SevenNet-0 (machine-learned potential) gives hexagonal scandium hafnium tin nitride (ScHfSnN) in P-6m2 a bulk modulus of 141 GPa.
PET-MAD-S 1.6 (machine-learned potential) gives rhombohedral In5As2P3 in R3m a volume of 26.8 Å³/atom.
PBE0 predicts that hexagonal sodium iridium telluride (NaIrTe2) in P63/mmc (-1.5% biaxial strain in the (0001) plane) (remark: without LO-TO splitting) has a highest zone-center phonon frequency of 200 cm-1.
r2SCAN+rVV10 gives Fe2NiGa in F-43m a net magnetic moment of 1.32 μB/atom. In the lab, it shows a saturation moment per atom of 1.222 μB (inverse Heusler, Hg2CuTi type, SQUID magnetometry).